Simulation summary

rhombohedral As2STe2 in R-3m, start: r²SCAN | GW (G0W0 from r2SCAN) | calculated band gap 0.8 eV
MgSnAsP in I212121, (001) surface | r2SCAN+rVV10 | semi-local DFT electron affinity (EA) 3.91 eV | semi-local DFT ionization potential (IP) 5.48 eV
hexagonal ErPd3Zn2 in P6_3/mmc, (10-13) slab | r2SCAN | surface energy γ 1.4 J m-2
tetragonal Ta8Ti in I4/mmm | r2SCAN | modulus of elasticity in shear 49 GPa | E 136 GPa
tetragonal CuInSiTe4 in I-4 | HSE06 | net magnetization 0.0 Bohr magnetons per atom
trigonal Bi2Pb2Se5 in P-3m1 | evGW0 | calculated band gap 0.8 eV
La2SiO4Se in Pbcm | HSE06 | calculated band gap 3.8 eV
Ba3Sn2S7 in P21/c | r2SCAN+rVV10 | average volume per atom 29 Å³/atom [lab value: volume = 28.70 Å³/atom (diffraction)]